Simulation summary

PET-MAD-S 1.6 (machine-learned potential) predicts that GeSi3C4 (space group R3m) has a volume per atom of 10.7 Å³/atom.

PET-MAD-S 1.6 (machine-learned potential) gives ZnSiN2 (space group P21/c) a volume per atom of 10.8 Å³/atom.

PBEsol predicts that TiO2 (space group P3121) has a volume per atom of 19.7 Å³/atom. In the lab, TiO2 (P42/mnm) shows a volume of 10.41 Å³/atom (diffraction).

Tersoff (force field) gives Si3Ge (space group P3m1) a volume per atom of 20.6 Å³/atom.